Computed values

Calculations on tetragonal AgCu2I4 [P-42m] ((001) in-plane biaxial strain of +1.2%) with r²SCAN+SOC (remark: doubtful: the average over energy may be far from the value at the Fermi level itself, and can even change the other way) yield a N(E) within ~0.2 eV of EF of 0.686 states/eV per atom. With r²SCAN+D3(BJ), we obtain for triclinic AuBrSe [P-1] an a-axis lattice constant of 5.566 Å, a unit cell dimension b of 5.689 Å, a c of 6.081 Å, a mass density of 7.153 g/cm^3, a mean nearest-neighbour distance of 2.431 Å and a mean shortest distance from Br to any other atom of 2.456 Å. Calculations on orthorhombic Ag2O3 (disilver trioxide) [Fdd2] (+3% strain along [001], no Poisson relaxation) with HSE06 yield a softest optical mode frequency at q = 0 (negative if unstable) of 115.8 1/cm. With HSEsol+SOC, we obtain for KTiO3 [C2/m] (on the lattice of KHfO3) a computed lowest direct bandgap of 3.239 eV. With r²SCAN, we obtain for orthorhombic BeCdO2 [Pmc21] a softest optical mode frequency at q = 0 (negative if unstable) of 75.84 1/cm, an ε∞ (isotropic average) of 4.230 and a n∞ (orientational average) of 2.057. Calculations on SnGe2C2 [Imm2] with PBEsol yield a heat of formation of 1.07 eV per atom. With RPA@r²SCAN, we obtain for cubic AlIrTiZn [F-43m] a heat of formation of -0.68 eV per atom. With PBEsol, we obtain for hexagonal Co2In3Zr3 [P-62m] a compression modulus of 128 GPa. With PBEsol, we obtain for rhombohedral Ca3F2N2Sr [R-3m] a polycrystalline shear modulus in the Voigt-Reuss-Hill approximation of 45.22 GPa, a Hill-averaged Young's modulus of 111.7 GPa, a maximum phonon frequency at Γ (simulation cell) of 502.6 1/cm, a mixing enthalpy with respect to Fd-3m Sr2NF and Fd-3m Ca2NF of 21.03 meV atom⁻¹, a νH of 0.235 and a longitudinal sound speed in the polycrystalline material of 6.070 km s⁻¹. Calculations on monoclinic Au2CuFrS2 [C2/m] with PBEsol yield a computed lowest direct bandgap of 1.643 eV. Calculations on rhombohedral PdYZn4 [R3m] with SG4 yield an average volume per atom of 16.3 Å³/atom. With PBEsol, we obtain for orthorhombic Br3Cs2IMg [Immm] a compression modulus of 16 GPa. Calculations on ScInS2 [R3m] with HSE06 yield an average volume per atom of 22.8 Å³/atom. Calculations on Hf3Ti2In [Cmmm] (at 1.5 GPa) with r²SCAN yield a N(E) within ~0.2 eV of EF of 1.111 states/eV per atom. Calculations on hexagonal LuZr3 [P-6m2] with PBEsol yield a heat of formation of 0.02 eV per atom. With r²SCAN, we obtain for CuGaSnSe4 [I-4] a softest optical mode frequency at q = 0 (negative if unstable) of 68.36 1/cm, an average lattice thermal conductivity at 300 K of 5.398 W m-1 K-1, a lattice thermal conductivity perpendicular to the c axis at 300 K of 4.814 W m-1 K-1, a c-axis lattice thermal conductivity at 300 K of 6.566 W m-1 K-1 and a directionally averaged lattice thermal conductivity at 300 K without isotope scattering of 5.498 W m-1 K-1. With r²SCAN+SOC, we obtain for orthorhombic GeInLa2 [Amm2] a heat of formation of -0.79 eV per atom. Calculations on orthorhombic CN [Pnnm] ([010] axis strained uniaxially by -0.5%) with HSE06 (remark: without LO-TO splitting) yield an ω_max(Γ) of 1402 1/cm. In the lab, unstrained CN (Pbca) shows a highest zone-centre phonon of 2340 cm⁻¹ (20 K, Raman spectroscopy). Calculations on rhombohedral F6FeV [R-3] ((0001) in-plane biaxial strain of -2%) with MS-PBEl yield a magnetization M of 0.38 μB/atom. With PBEsol, we obtain for trigonal CN2Ti3 [P-3m1] a heat of formation of -1.61 eV per atom. With LDA, we obtain for tetragonal Cd2GeP4Sn [I-4] an average volume per atom of 23.2 Å³/atom. Calculations on tetragonal AgAlSe2 (silver aluminium selenide) [P42/m] with LDA yield a computed lowest direct bandgap of 2.830 eV. In the lab, AgAlSe2 (I-42d) shows a band gap of 2.55 eV. With optB88-vdW, we obtain for orthorhombic Na2Se3Ti [Imm2] a me* of 2.18 m_0. With PBEsol, we obtain for ThCr2Si2-type GdIr2Si2 ((001) in-plane biaxial strain of +2%) an a-axis lattice constant of 4.125 Å, a c of 9.833 Å, a mass density of 11.87 g/cm^3, a mean nearest-neighbour distance of 2.560 Å, a minimum distance from Si to its nearest neighbors of 2.411 Å and a first-shell Si bond distance (max.) of 2.420 Å. Measurements on unstrained GdIr2Si2 (I4/mmm) find a = 4.06, c = 9.93 Å (X-ray diffraction).